{"compound": "chalcopyrite AgAlSe2", "space_group": "I-42d, #122", "method": "vdW-DF3-opt2", "formation energy from the elements [eV atom⁻¹]": -0.59}
{"compound": "B31 RhGe", "experiment": "volume 15.01 Å³/atom (diffraction)", "method": "vdW-DF3-opt2", "volume per atom [Å³/atom]": 15.2}